vdW-DF3-opt1 predicts that CdZn3Se2STe [Cm] has a formation enthalpy of -0.59 eV atom⁻¹.
r2SCAN gives CuAg<sub>2</sub>C<sub>3</sub>N<sub>3</sub>Se<sub>3</sub> [Cm, No. 8] a mean Se NN distance of 1.817 Å.
MACE-MPA-0 (machine-learned potential) predicts that Sc<sub>6</sub>As<sub>2</sub>PSb<sub>3</sub> [C2/m, No. 12] has a frequency of the lowest Γ-point optical mode (negative values denote imaginary frequencies) of 77.73 cm-1.
GW (G0W0@r2SCAN) predicts that PbSb2O6 [C2/m] (on the lattice of PbV2O6) has a calculated minimum vertical band gap of 2.515 eV.
PBEsol predicts that Sr<sub>4</sub>Y<sub>3</sub>Sc<sub>5</sub>O<sub>16</sub> [Pm, No. 6] has a hole effective mass (harmonic mean over directions) of 2.090 m_0, a G<sub>H</sub> of 76.19 GPa, an E<sub>Hill</sub> of 193.5 GPa, an ω<sub>max</sub>(Γ) of the simulation cell of 639.1 cm-1, a mixing energy relative to SrY<sub>2</sub>O<sub>4</sub> and SrSc<sub>2</sub>O<sub>4</sub> in the Pnma structure of 18.25 meV atom⁻¹ and an isotropic Poisson ratio (VRH) of 0.270.
BEEF-vdW predicts that TaNb<sub>2</sub>Hg<sub>6</sub>In<sub>3</sub> [Cmmm, No. 65] has a V/N of 24.7 Å³/atom.
SCAN0 gives SnGe<sub>3</sub>O<sub>6</sub> [R3, No. 146] (at 1.5 GPa) a calculated minimum vertical band gap of 5.307 eV.
r2SCAN gives chalcopyrite silver selenogallate [I-42d, No. 122] a lattice parameter along the a axis of 6.015 Å, a unit-cell parameter c of 11.00 Å, a D<sub>calc</sub> of 5.600 g/cm³, an average nearest-neighbor distance ⟨d<sub>NN</sub>⟩ of 2.480 Å and a mean Ag–neighbor distance (4 nearest neighbors) of 2.652 Å. When it is measured, a = 5.992 Å and the density is 5.84 g/cm³ (chalcopyrite, X-ray).
HSE06 gives PbSi3C3Sn [Pm] (-1% biaxial strain in the (001) plane) a calculated bandgap energy of 0.00 eV.
r2SCAN predicts that HfIrPtNi [Pmmm, No. 47] (on the lattice of TiIrPtNi) has an average nearest-neighbor distance ⟨d<sub>NN</sub>⟩ of 2.641 Å and a mean bond length between the Hf site and its 12 nearest neighbours of 2.683 Å.
rVV10 predicts that HfTiSe4 [P2/m] (+1% biaxial strain in the (100) plane) (remark: without LO-TO splitting) has a highest phonon wavenumber at q = 0 (without LO–TO splitting) of 246 cm-1.
rMS-RPBEl gives MgCd<sub>2</sub>F<sub>6</sub> [P-31m, No. 162] a V/N of 14.1 Å³/atom.
LDA gives MoSn<sub>2</sub>Se<sub>6</sub> [C2/m, No. 12] a V/N of 22.7 Å³/atom.
r2SCAN predicts that dolomite CaMgC<sub>2</sub>O<sub>6</sub> [R-3, No. 148] has a V/N of 10.7 Å³/atom. When it is measured, the volume is 10.65 Å³/atom (diffraction).
PBEsol gives KNa<sub>4</sub>CuO<sub>2</sub>Se [P4/mmm, No. 123] (-3% uniaxial strain along [001]) (remark: without LO-TO splitting) a highest phonon wavenumber at q = 0 (without LO–TO splitting) of 697 cm-1.
r2SCAN gives Ca<sub>4</sub>Cu<sub>4</sub>SbAs<sub>3</sub> [I4mm, No. 107] a frequency of the lowest Γ-point optical mode (negative values denote imaginary frequencies) of 66.42 cm-1.
PBEsol+SOC gives Zr<sub>2</sub>TaN<sub>3</sub> [Immm, No. 71] an electronic density of states near the Fermi level (within about 0.2 eV) of 0.360 states/eV per atom.
PBEsol gives LaCu<sub>4</sub>In [F-43m, No. 216] (-1% biaxial strain in the (001) plane) (remark: without LO-TO splitting) a highest phonon wavenumber at q = 0 (without LO–TO splitting) of 233 cm-1.
SCAN gives Hf<sub>3</sub>ZrN [Pm-3m, No. 221] a V/N of 18.1 Å³/atom.
PET-OMAD-S (machine-learned potential) predicts that InGa3P3Bi [R3m] has a V/N of 24.0 Å³/atom.
PBEsol gives In<sub>2</sub>Ga<sub>2</sub>AlAs<sub>4</sub>P [Cm, No. 8] an electron band mass of 0.04 m_0.
PBEsol predicts that V<sub>5</sub>Pd [Cmmm, No. 65] (-1.5% uniaxial strain along [001]) has a calculated bandgap energy of 0.00 eV.
r2SCAN gives antiperovskite Y<sub>3</sub>AlC a G<sub>H</sub> of 69.79 GPa, an E<sub>Hill</sub> of 163.8 GPa, an elastic constant C<sub>11</sub> of 184.4 GPa, an elastic constant C<sub>12</sub> of 33.34 GPa, an elastic constant C<sub>44</sub> of 66.21 GPa and an isotropic Poisson ratio (VRH) of 0.174.
PET-OMAD-S (machine-learned potential) gives BaCaMg [P4/nmm, No. 129] a frequency of the lowest Γ-point optical mode (negative values denote imaginary frequencies) of 38.77 cm-1.